Calculated properties

crystal & space group & theory & V/N [Å³ per atom] & measured \\
\hline
K$_{4}$OsO$_{4}$ & C2/m, No. 12 & r2SCAN & 19 & - \\
MgCd2ZnSe4 & I-4 & r2SCAN & 26 & - \\
Ir$_{3}$Si$_{2}$ & P-3m1, No. 164 & r2SCAN & 14 & - \\
EuCu$_{2}$O$_{4}$ & I4$_{1}$/a, No. 88 & r2SCAN & 11 & - \\
TlY3Te2 & Immm & r2SCAN+rVV10 & 29 & - \\
Ca$_{3}$GeSi$_{2}$O$_{9}$ & P-1, No. 2 & r2SCAN & 14 & - \\
LiYCu$_{2}$Sb$_{2}$ & P-3m1, No. 164 & r2SCAN+rVV10 & 19 & - \\
CdZn$_{4}$Se$_{4}$S & I-4, No. 82 & r2SCAN+rVV10 & 23 & - \\
UAl$_{2}$Ge & P4/mmm, No. 123 & r2SCAN & 19 & - \\
scandium monogermanide & Pnma, No. 62 & r2SCAN & 19 & - \\
Ga4SnSb2Te & I-4 & r2SCAN & 29 & - \\
Sr4Zr4O11 & Pm & r2SCANh & 15 & - \\
double perovskite La$_{2}$ZnRhO$_{6}$ & - & r2SCAN & 12 & volume 12.50 Å³/atom (diffraction) \\
PbZrO4 & P2/c & PBEsol & 13 & - \\
In24CrAs7Te24 & Cm & r2SCAN+rVV10 & 33 & - \\
K$_{2}$B$_{2}$Se$_{7}$ & C2/c, No. 15 & r2SCAN & 27 & volume 25.83 Å³/atom (diffraction) \\
Ca2PdAl3 & Cm & r2SCAN & 22 & - \\
Sc$_{4}$TaN$_{5}$ & I4/m, No. 87 & r2SCAN & 11 & - \\
Ba$_{7}$SrLa$_{16}$Cu$_{4}$Pt$_{4}$O$_{40}$ & C2/m, No. 12 & r2SCAN+U & 15 & - \\
B1 scandium mononitride & - & r2SCAN & 11 & volume 10.94 Å³/atom (diffraction) \\
Br$_{6}$GdK$_{3}$ & C2 & r2SCAN+rVV10 & 39 & - \\
MgPd$_{2}$Cu & I4/mmm, No. 139 & r2SCAN & 14 & - \\
Tb$_{3}$Se$_{2}$ & R-3m, No. 166 & r2SCAN+rVV10 & 26 & - \\
Ag$_{2}$CuSbSe$_{4}$ & I-4, No. 82 & r2SCAN+rVV10 & 25 & - \\